With DFT-PBEsol, we obtain for tetragonal Hf2 Pb3 S7 (#139) an electron band mass of 0.27 m_e.
With PET-MAD-S 1.6 (machine-learned potential), we obtain for monoclinic Ag1 Cu2 Pt1 (#13) ((001) biaxial strain, ε = -1%) a volume of 13.9 Å^3/atom.
As measured, Ni3Sn (P63/mmc) has a formation enthalpy of -93.8 kJ/mol. With DFT-PBEsol, we obtain for Ni3Sn (P63/mmc) a ΔE_f of -0.23 eV per atom.
Calculations on orthorhombic Ba1 Mg2 O3 (#71) with DFT (r2SCAN) yield a ΔE_f of -2.92 eV per atom.
With hybrid DFT (HSE06), we obtain for Sr2CaSe3 (Cmcm) (+2.25% shear strain between [001] and [010]) (remark: doubtful) an electron band mass of 0.53 m_e.
With AM05, we obtain for monoclinic Bi1 Sb1 Se3 (#11) an electron band mass of 0.14 m_e.
Calculations on ScTi2Cr3 (P4/mmm) (+2.4% biaxial strain in the (001) plane) with DFT-PBEsol (remark: doubtful) yield a cell parameter a of 3.162 angstrom, a cell length c of 9.267 angstrom, a ρ of 5.316 g/cm^3, an average nearest-neighbor distance of 2.687 angstrom, a shortest center-to-vertex distance in the Cr coordination polyhedron of 2.640 angstrom and a d_max from Cr to its first coordination shell of 3.162 angstrom.
Calculations on triclinic C34H20F4O2 (#2) (under 1.5 GPa pressure) with mBEEF (remark: doubtful) yield an electron band mass of 2.25 m_e.
Calculations on rhombohedral Pb7 Se6 Te1 (#160) with DFT-PBEsol yield a ΔE_f of -0.29 eV per atom.
Calculations on monoclinic S5 Te1 Zn6 (#5) with HSE06@PBE yield a computed direct gap E_g,dir of 2.679 eV.
Calculations on ZrSnPt3Se10 (P3m1) (+1.6% biaxial strain in the (0001) plane, other dimensions held) with rVV10 yield a near-Fermi-level density of states (DOS, window half-width ≈ 0.4 eV) of 0.245 states/eV per atom, an E(ε) − E(0) of 6.229 meV per atom and an average in-plane stress (tensile positive) of 2.531 GPa.
With PET-OMat-S (machine-learned potential), we obtain for monoclinic C4 Ta1 Ti2 W1 (#12) a volume of 10.5 Å^3/atom.
With MACE-MPA-0 (machine-learned potential), we obtain for TaRhCo4 (F-43m) a volume of 12.5 Å^3/atom.
Calculations on tetragonal Ca2 O4 Rh1 (#139) with HLE17 yield a near-Fermi-level density of states (DOS, window half-width ≈ 0.2 eV) of 0.344 states/eV per atom, a spin polarization near E_F of -92.56 % and a max. atomic spin moment m_s of 0.686 μ_B.
With r²SCAN+rVV10, we obtain for FeC4O4 (Ibam) (-1% uniaxial strain along [100]) an orientationally averaged effective hole mass (harmonic average) of 2.744 m_e, an E(ε) − E(0) of 0.268 meV per atom and a uniaxial normal stress (compression negative) of -0.283 GPa.
Calculations on monoclinic Al6 Ti1 W1 (#12) (-1% uniaxial deformation along [100]) with DFT-PBEsol yield a volume of 15.0 Å^3/atom.
Calculations on monoclinic Br4 K1 Sb1 (#12) with rev-vdW-DF2 yield a volume of 34.8 Å^3/atom.
Calculations on monoclinic Mo1 O4 Zn2 (#15) with DFT-PBEsol yield a ΔE_f of -1.55 eV per atom.
Calculations on hexagonal C2 P1 Se1 Ti4 (#187) with DFT (r2SCAN) yield a cell parameter a of 3.227 angstrom, a cell length c of 11.53 angstrom, a ρ of 5.197 g/cm^3 and an average nearest-neighbor distance of 2.270 angstrom.
Calculations on SnGe8C (R3m) with MACE-MPA-0 (machine-learned potential) yield a volume of 22.3 Å^3/atom.
With DFT (r2SCAN), we obtain for tetragonal Fe5 Mn3 (#139) a bulk modulus of 153 GPa.
Calculations on hexagonal Cu3 Ge1 Mg2 (#194) with MS2 yield a near-Fermi-level density of states (DOS, window half-width ≈ 0.4 eV) of 0.227 states/eV per atom.
Calculations on tetragonal Ba1 Co1 Ga6 (#123) with SG4 yield a near-Fermi-level density of states (DOS, window half-width ≈ 0.2 eV) of 0.440 states/eV per atom.
Calculations on hexagonal As1 Pd1 Yb1 (#189) with MACE-MPA-0 (machine-learned potential) yield a volume of 19.2 Å^3/atom.